(NH4)2VF5 (Pnma): theory against experiment

### Volume
| source | value | notes |
|---|---|---|
| expt. | 8.23 Å³/atom | 93 K, diffraction |
| r2SCAN+U+rVV10 | 8.02 Å³/atom | calculated |